Q: What does SevenNet-l3i5 (machine-learned potential) give for SrPd2GaP in I4mm?
A: The volume is 19.1 Å³/atom.

Q: What does DFT-r2SCAN give for Zn4NiMnGa2 in P4/mmm (remark: not the ground state)?
A: The volume is 14.2 Å³/atom.

Task: estimate the BEEF-vdW result for cubic FeIr3 in Pm-3m (-0.8% [001] uniaxial strain).
Answer: volume 14.0 Å³/atom

Q: What does DFT-r2SCAN give for AuCuTe in Cmcm?
A: The volume is 22.9 Å³/atom.

Q: What does CHGNet 0.3.0 (machine-learned potential) give for triclinic Ti2VTe4 in P-1 (biaxial ε∥ = +1.6%, (001) plane)?
A: The volume is 24.5 Å³/atom.

Task: estimate the DFT-PBEsol result for B2 NiAl.
Answer: volume 11.8 Å³/atom
Experiment gives NiAl (Pm-3m) a volume of 11.96 Å³/atom (diffraction).

Q: What does DFT-PBEsol give for CaNiPt3S5O3 in Cm (remark: not the ground state; doubtful)?
A: The volume is 18.2 Å³/atom.

Task: estimate the SevenNet-0 (machine-learned potential) result for tetragonal FeCo5Ga2 in I4/mmm (-1% [100] uniaxial strain).
Answer: volume 11.6 Å³/atom

Task: estimate the DFT-HSE06 result for Mg3Zn3S2Se4 in P3m1 (at 2 GPa).
Answer: volume 22.7 Å³/atom

Q: What does PET-OMAD-S (machine-learned potential) give for monoclinic La2Ni4Sb2CN in C2/m (+1.5% [010] uniaxial strain)?
A: The volume is 16.3 Å³/atom.

Q: What does PET-OMat-S (machine-learned potential) give for CaAgBi in P63mc (at 6 GPa)?
A: The volume is 24.5 Å³/atom.

Q: What does DFT-HSE06 give for tetragonal CaSnS2 in P4/nmm (starting structure Pmn2_1)?
A: The volume is 24.1 Å³/atom.

Task: estimate the DFT-r2SCAN result for CsCl-type SrTe in Pm-3m (at 2 gigapascals).
Answer: volume 32.4 Å³/atom

Q: What does DFT-r2SCAN give for tetragonal ordered Hf0.5Zr0.5O2 in P4/nmm?
A: The volume is 10.8 Å³/atom.

Task: estimate the PET-OMat-S (machine-learned potential) result for Ba2LaSbO6 in R-3.
Answer: volume 16.6 Å³/atom

Task: estimate the PET-OMat-S (machine-learned potential) result for tetragonal Ti4Mo3 in I4/mmm.
Answer: volume 16.4 Å³/atom

Q: What does HSE06+D3 give for O1-NiO2 in P-3m1 (+3% [0001] uniaxial strain)?
A: The volume is 10.4 Å³/atom.

Q: What does optB88-vdW give for hcp Fe in P6_3/mmc (+1% [1-100] uniaxial strain)?
A: The volume is 10.2 Å³/atom.
Experimentally, unstrained Fe (Im-3m) has a volume of 11.64 Å³/atom (10 K, diffraction).

Q: What does DFT-r2SCAN give for trigonal In2Al4P5Sb in P3m1?
A: The volume is 23.5 Å³/atom.

Q: What does DFT-r2SCAN give for monoclinic Au2Ag2Ga in C2/c?
A: The volume is 17.2 Å³/atom.

Q: What does PET-OMat-S (machine-learned potential) give for In2Al2N3Sb in R3m?
A: The volume is 16.9 Å³/atom.

Task: estimate the PET-OMAD-S+D3(BJ) (machine-learned potential) result for monoclinic P4S9 in P2_1/c (+2% [100] uniaxial strain).
Answer: volume 22.2 Å³/atom
When unstrained P4S9 (P21/c) is measured, the volume is 25.03 Å³/atom (diffraction).

Q: What does PET-OMAD-S (machine-learned potential) give for cubic PdTe2 in Pa-3 (at 4 gigapascals)?
A: The volume is 22.8 Å³/atom.
When PdTe2 (P-3m1) at ambient pressure is measured, the volume is 23.90 Å³/atom (113 K, diffraction).

Q: What does AM05 give for tetragonal Li2CN2 in I4/mmm?
A: The volume is 11.9 Å³/atom.
As measured, it has a volume of 11.78 Å³/atom (diffraction).

Task: estimate the r2SCAN+rVV10 result for monoclinic GaSbSe in Cm (at 4 gigapascals).
Answer: volume 26.1 Å³/atom

Task: estimate the SevenNet-0+D3(BJ) (machine-learned potential) result for monoclinic C4H12Br4CuN2 in C2/c (remark: doubtful: it relaxed to a cell whose proportions differ from the given one's by over 8%).
Answer: volume 12.0 Å³/atom

Task: estimate the DFT-PBEsol result for orthorhombic MgScInAl in Pmmm.
Answer: volume 19.7 Å³/atom

Q: What does BEEF-vdW give for orthorhombic Au2AlGaSe4 in I222 (remark: doubtful: it relaxed to a cell whose proportions differ from the given one's by over 8%)?
A: The volume is 28.3 Å³/atom.

Task: estimate the DFT-PBEsol result for monoclinic SrCaSnGeSe4 in P2/m (remark: doubtful: it relaxed to a cell whose proportions differ from the given one's by over 8%).
Answer: volume 26.3 Å³/atom

Q: What does DFT-r2SCAN give for cubic NiP2 in Pa-3?
A: The volume is 13.4 Å³/atom.
Experiment gives NiP2 (C2/c) a volume of 14.50 Å³/atom (diffraction).

Task: estimate the MACE-MPA-0 (machine-learned potential) result for trigonal Na2Nb2Se3Te in P3m1.
Answer: volume 21.8 Å³/atom

Q: What does DFT-PBEsol give for monoclinic Pb2Cd2BeSe5 in Cm?
A: The volume is 27.8 Å³/atom.